| Compound | Symmetry | System | Functional | Remark | Result | experimental value |
|---|---|---|---|---|---|---|
| PdAgZnAl | F$\bar{4}$3m | in the PdAgZnIn lattice | r2SCAN+SOC | - | DOS near E$_{F}$ (about ±0.2 eV) 0.285 states/eV per atom; Fermi-surface average of v$_{F}$ 12.26 10⁵ m/s | - |
| MgNi$_{4}$Ga$_{3}$ | R$\bar{3}$m | under 4 GPa pressure | PBEsol | - | DOS near E$_{F}$ (about ±0.2 eV) 0.436 states/eV per atom | - |
| Cr$_{2}$NiB$_{2}$ | Immm | - | HSEsol | - | DOS near E$_{F}$ (about ±0.2 eV) 0.307 states/eV per atom | - |
| CaLuSi$_{2}$ | Amm2 | - | HSE06 | - | DOS near E$_{F}$ (about ±0.2 eV) 0.411 states/eV per atom; Fermi-surface average of v$_{F}$ 5.018 10⁵ m/s; Voigt–Reuss–Hill shear modulus 57.08 GPa; E$_{Hill}$ 136.7 GPa; Poisson's ratio (Hill) 0.198; longitudinal sound velocity v$_{l}$ (polycrystalline) 5.398 km s⁻¹ | - |
| CaPdAg | Imma | - | r²SCAN | - | DOS near E$_{F}$ (about ±0.2 eV) 0.309 states/eV per atom | - |
| Ta4Mo | I4/m | - | v2-sregTM | - | DOS near E$_{F}$ (about ±0.2 eV) 1.028 states/eV per atom | - |
| NiIr$_{2}$Se$_{4}$ | C2/m | - | LDA | - | DOS near E$_{F}$ (about ±0.2 eV) 0.752 states/eV per atom | - |
| SrCaN$_{4}$ | C2 | under 6 GPa pressure | HSE06 | - | DOS near E$_{F}$ (about ±0.2 eV) 0.369 states/eV per atom | - |
| Mg3In2Ge3 | Immm | on the lattice of Mg3In2Sn3 | rSCAN | doubtful: a control may not isolate what it is meant to, or may not be quite as described | DOS near E$_{F}$ (about ±0.2 eV) 0.471 states/eV per atom | - |
| CaAuGa$_{6}$ | P4/mmm | under 5 GPa pressure | r²SCAN | - | DOS near E$_{F}$ (about ±0.2 eV) 0.220 states/eV per atom | - |
| Nb$_{6}$AlGa | Pm$\bar{3}$ | - | LDA | - | DOS near E$_{F}$ (about ±0.2 eV) 1.480 states/eV per atom | - |
| U$_{3}$Fe$_{2}$NiAl$_{3}$ | P$\bar{6}$2m | - | PBEsol | doubtful | DOS near E$_{F}$ (about ±0.2 eV) 1.646 states/eV per atom; DOS spin polarization near E$_{F}$ 54.05 %; maximum local spin moment 1.128 μ_B | - |
| Mo4S3 | R-3m | on the lattice of Bi4S3 | rev-vdW-DF2 | - | DOS near E$_{F}$ (about ±0.2 eV) 0.779 states/eV per atom | - |
| AlGa | Amm2 | - | MGGAC | - | DOS near E$_{F}$ (about ±0.2 eV) 0.320 states/eV per atom | - |
| In$_{2}$BiSe | R$\bar{3}$m | - | r2SCAN+D4 | doubtful | DOS near E$_{F}$ (about ±0.2 eV) 0.355 states/eV per atom | - |
| MoCoSi | F$\bar{4}$3m | - | HSE06 | - | DOS near E$_{F}$ (about ±0.2 eV) 0.567 states/eV per atom; DOS spin polarization near E$_{F}$ 93.01 %; Voigt–Reuss–Hill shear modulus 94.56 GPa; E$_{Hill}$ 249.3 GPa; maximum local spin moment 0.764 μ_B; total energy with respect to the Pnma structure 293.9 meV/atom | - |
| MgPtAu$_{6}$ | I4/mmm | - | HSE06 | - | DOS near E$_{F}$ (about ±0.2 eV) 0.273 states/eV per atom | - |
| TbPdC$_{2}$ | Amm2 | - | r²SCAN | - | DOS near E$_{F}$ (about ±0.2 eV) 0.850 states/eV per atom; Fermi-surface average of v$_{F}$ 1.509 10⁵ m/s; DOS spin polarization near E$_{F}$ -65.31 %; maximum local spin moment 5.858 μ_B | - |
| MnCo$_{7}$ | Fm$\bar{3}$m | - | MGGAC | - | DOS near E$_{F}$ (about ±0.2 eV) 0.549 states/eV per atom; DOS spin polarization near E$_{F}$ -51.25 %; maximum local spin moment 3.352 μ_B | - |
| Mo$_{3}$Pt$_{5}$ | P4/mmm | - | BEEF-vdW | - | DOS near E$_{F}$ (about ±0.2 eV) 0.807 states/eV per atom | - |
| Cu2Sb-type MnAlGe | - | ε_[100] = +1%, uniaxial | PBEsol | - | DOS near E$_{F}$ (about ±0.2 eV) 0.564 states/eV per atom; DOS spin polarization near E$_{F}$ -46.77 %; maximum local spin moment 1.794 μ_B; energy difference ΔE with respect to the unstrained lattice 0.448 meV/atom; σ$_{uniaxial}$ (tensile > 0) 1.096 GPa | unstrained MnAlGe (P4/nmm): ordered moment = 1.4 μB (powder, for Mn, neutron diffraction) |
| BaAlO3 | Pm-3m | on the lattice of BaInO3 | TPSS | - | DOS near E$_{F}$ (about ±0.2 eV) 1.126 states/eV per atom | - |
| TaCo4Al5 | P4/mmm | - | HSE06 | - | DOS near E$_{F}$ (about ±0.2 eV) 0.264 states/eV per atom | - |
| Cr3Si-type Mo$_{3}$Al | - | under uniaxial strain of +2% in the [111] direction, other dimensions fixed | SG4 | - | DOS near E$_{F}$ (about ±0.2 eV) 0.463 states/eV per atom; energy difference ΔE with respect to the unstrained lattice 6.608 meV/atom; σ$_{uniaxial}$ (tensile > 0) 7.326 GPa | - |
| Hf$_{3}$Pt | Pm$\bar{3}$n | - | optPBE-vdW | - | DOS near E$_{F}$ (about ±0.2 eV) 1.158 states/eV per atom | - |
| CaFe$_{2}$Si$_{2}$ | I4/mmm | ε_[001] = -1%, uniaxial | LDA | - | DOS near E$_{F}$ (about ±0.2 eV) 0.829 states/eV per atom; maximum local spin moment 0.000 μ_B | - |
| ReRu$_{2}$Sb | I4/mmm | - | HSE06 | - | DOS near E$_{F}$ (about ±0.2 eV) 0.776 states/eV per atom; Fermi-surface average of v$_{F}$ 3.745 10⁵ m/s | - |
| Ti$_{5}$Ru$_{3}$ | P4/mmm | biaxially strained by +2.4% in the (100) plane, cell otherwise fixed | optB88-vdW | - | DOS near E$_{F}$ (about ±0.2 eV) 0.769 states/eV per atom | - |
| YIrAl$_{6}$ | P4/mmm | - | WC | - | DOS near E$_{F}$ (about ±0.2 eV) 0.352 states/eV per atom | - |
| Y2TaNbSn2 | P-4m2 | - | HSE06 | - | DOS near E$_{F}$ (about ±0.2 eV) 0.817 states/eV per atom | - |
| YbAg$_{2}$P$_{2}$ | P$\bar{3}$m1 | - | r²SCAN | - | DOS near E$_{F}$ (about ±0.2 eV) 0.906 states/eV per atom; Voigt–Reuss–Hill shear modulus 34.95 GPa; E$_{Hill}$ 91.97 GPa; elastic stiffness coefficient c$_{11}$ 131.3 GPa; elastic stiffness coefficient c$_{12}$ 58.30 GPa; elastic stiffness coefficient c$_{13}$ 63.35 GPa | - |
| YCuNiGe$_{2}$ | I$\bar{4}$m2 | - | PBEsol+SOC | - | DOS near E$_{F}$ (about ±0.2 eV) 0.387 states/eV per atom | - |